Calculated properties

We ran DFT (LDA) on Al3PAs2 (Imm2, #44) and found that its bulk modulus is 79 GPa.
We ran DFT-PBEsol on La5Si3 (I4/mcm) and found that its density of states within about 0.4 eV of the Fermi level is 0.951 states/eV per atom.
We ran DFT (r2SCAN) on HfZr2SnO8 (I-4, #82) (remark: doubtful: it includes the strain energy of another functional's geometry) and found that its formation energy is -3.3 eV/atom.
When AgInSeS (I212121) (-1% biaxial strain in the (010) plane) is calculated with DFT-PBE, the energy relative to the unstrained cell is 0.719 meV/atom and the mean in-plane stress, positive in tension is -0.409 GPa.
We ran DFT-PBE on Na12Au2CuAgO8 (Amm2, #38) (-2% (001) biaxial strain) and found that its energy relative to the unstrained cell is 4.251 meV/atom and its mean in-plane stress, positive in tension is -1.940 GPa.
When Pb2Sn2S3Se (Cm) is calculated with SevenNet-l3i5 (machine-learned potential), the formation energy is -0.5 eV/atom.
We ran RPBE on VP2O7 (P21/c) (-2.4% biaxial strain in the (001) plane) and found that its largest spin moment on one atom is 1.008 μB.
When HfReS2Se2 (P-6m2) is calculated with rev-vdW-DF2, the lattice constant a is 3.442 Å, the lattice constant c is 12.36 Å, the density is 7.684 g/cm³, the mean distance to the nearest neighbour is 2.540 Å, the shortest distance from Se to its first shell of neighbours is 2.640 Å and the longest distance from Se to its first shell of neighbours is 2.640 Å.
When AuIn2 (Fm-3m, #225) is calculated with DFT-PBEsol, the density of states within about 0.2 eV of the Fermi level is 0.350 states/eV per atom and the mean Fermi velocity is 11.50 10⁵ m/s.
When VTiTaC3 (I4mm) (+0.8% biaxial strain in the (001) plane) is calculated with DFT-PBEsol, the volume is 10 Å³/atom.
When an isolated sheet of ordered Cd0.5Zn0.5F2 (+3.6% uniaxial strain along the shortest lattice vector) is calculated with PET-OMat-S (machine-learned potential), the energy relative to the unstrained cell is 4.400 meV/atom and the uniaxial stress, positive in tension is 1.196 N/m.
We ran DFT-PBE on Sc3Mn2Cu4Si6 (Immm) and found that its lattice constant a is 3.754 Å, its lattice constant b is 9.568 Å and its lattice constant c is 12.38 Å.
When LiNbO3 (C2/m, #12) (-1.6% [100] uniaxial strain) is calculated with DFT-PBE, the hole mass (harmonic mean over directions) is 1.442 m_e.
When PbCdTe2 (R-3m) (+1.5% biaxial strain in the (0001) plane) is calculated with DFT-PBEsol, the energy relative to the unstrained cell is 2.456 meV/atom and the mean in-plane stress, positive in tension is 0.930 GPa.
We ran DFT-PBEsol on TaWAs2 (Pmm2) (-3.6% biaxial strain in the (100) plane) (remark: without LO-TO splitting) and found that its highest zone-center phonon is 290 cm-1.
We ran DFT-PBEsol on RuCuBC (Amm2, #38) and found that its formation energy is 0.4 eV/atom.
We ran HSE06@PBE on CdSnO2 (P4mm, #99) (external pressure of 3 GPa) and found that its theoretical smallest direct gap is 1.652 eV.
We ran DFT-PBEsol on In3ScO6 (R3) and found that its theoretical band gap is 2.2 eV.
We ran optB86b-vdW on CoNiGeSi (Pmm2, #25) (-1% (100) biaxial strain) (remark: doubtful: it relaxed to a cell whose proportions differ from the given one's by over 8%) and found that its theoretical band gap is 0.0 eV.
We ran DFT-PBE on fcc Ta and found that its volume is 19 Å³/atom. Measurements on Ta (P-421m) find a volume of 18.34 Å³/atom (diffraction).
When Cd3CTe (Pmmm) is calculated with LDA (VWN), the density of states within about 0.2 eV of the Fermi level is 0.255 states/eV per atom.
We ran r2SCAN+rVV10 on Sn2SSe2Te (P3m1, #156) and found that its density of states within about 0.2 eV of the Fermi level is 0.440 states/eV per atom.
We ran MS2 on HFeO2 (P-1, #2) (external pressure of 6 GPa) and found that its magnetic moment is 0.0 μB/atom.
We ran SevenNet-0 (machine-learned potential) on ordered Si0.5Sn0.25Ge0.25 (P31m, #157) and found that its volume is 25 Å³/atom.